Simulation summary

Q: What does mBJ give for MgCd4S2Se3 (Imm2)?
A: The calculated band gap is 2.33 eV.

Task: estimate the r2SCAN result for MgHgO2 (R-3m) (+1.2% uniaxial strain along [0001]) (remark: doubtful: two programs disagree under PBEsol).
Answer: calculated band gap 2.11 eV

Task: estimate the HSE12 result for WIr3 (Pm-3m).
Answer: calculated band gap 0.00 eV

Q: What does MS2 give for K2TiH6 (P-62m)?
A: The calculated band gap is 3.35 eV.

Q: What does rev-vdW-DF2 give for tellurium disulfide (TeS2) (C2) (external pressure of 4 GPa)?
A: The calculated band gap is 0.48 eV.

Task: estimate the PBEsol+D3(BJ) result for aluminum monoselenide (AlSe) (P6_3/mmc).
Answer: calculated band gap 0.00 eV

Task: estimate the PBEsol result for CdZn2S2Se (Cmc2_1).
Answer: calculated band gap 1.43 eV

Task: estimate the HSE12 result for Ga4N3As (P3m1).
Answer: calculated band gap 0.00 eV

Q: What does rVV10 give for Pt3TeS5 (Cm)?
A: The calculated band gap is 0.00 eV.

Q: What does PBEsol+D3(BJ)-ATM+SOC give for Fr2TlInI6 (Fm-3m) (lattice fixed to that of Fr2TlInBr6)?
A: The calculated band gap is 0.00 eV.

Task: estimate the HSE06 result for MgZrTeO6 (P312) ((11-20) plane strained biaxially by +3%).
Answer: calculated band gap 4.28 eV

Q: What does HSE06+D3(BJ) give for ScSb3Se4TeS (Pm)?
A: The calculated band gap is 0.53 eV.

Q: What does DD-PBE0 give for silicon diselenide (SiSe2) (I-42d)?
A: The calculated band gap is 3.49 eV.
When SiSe2 (phase not stated) is measured, the band gap is 2.4 eV.

Q: What does PBEsol+D3(BJ) give for Zn2HgTe3 (I2_12_12_1)?
A: The calculated band gap is 0.00 eV.

Q: What does TASK give for InAlBP3 (Pmn2_1)?
A: The calculated band gap is 1.16 eV.

Q: What does M06 give for greenockite (cadmium sulfide) ((0001) plane strained biaxially by +4.5%)?
A: The calculated band gap is 2.42 eV.
Experimentally, unstrained CdS (P63mc) has a band gap of 2.42 eV (bulk).

Q: What does r2SCAN+D3(BJ)-ATM give for BaIn2O4 (I41/amd)?
A: The calculated band gap is 2.17 eV.
Experiment gives BaIn2O4 (monoclinic, P21/c) a band gap of 2.8 eV (powder, diffuse reflectance).

Task: estimate the HSE06 result for SnGe2STe2 (P3m1).
Answer: calculated band gap 0.80 eV

Q: What does HSE06 give for HfZr2Cu (P4/mmm) (+1.6% equibiaxial strain in (001), other strain components zero)?
A: The calculated band gap is 0.00 eV.

Q: What does evGW@r2SCAN give for Cd3Sc3As3Se2S (Cm)?
A: The calculated band gap is 2.56 eV.

Q: What does r2SCAN+D3(BJ) give for stannite-type CZTSe ((110) plane strained biaxially by -2%)?
A: The calculated band gap is 0.00 eV.
In the lab, unstrained Cu2ZnSnSe4 (tetragonal (kesterite or stannite), I-4) shows a band gap of 0.95 eV (300 K, spectroscopic ellipsometry).

Q: What does HSE06 give for BeHg2Cd2S5 (Imm2)?
A: The calculated band gap is 1.44 eV.

Q: What does HSE06 give for cinnabar cadmium telluride (P3_121) ((10-10) plane strained biaxially by +2.4%)?
A: The calculated band gap is 0.88 eV.
Measurements on unstrained CdTe (sphalerite, F-43m) find a band gap of 1.5 eV (at Γ).

Q: What does DD-r2SCANH give for ordered Hg0.2Zn0.8Te (I-4m2)?
A: The calculated band gap is 1.55 eV.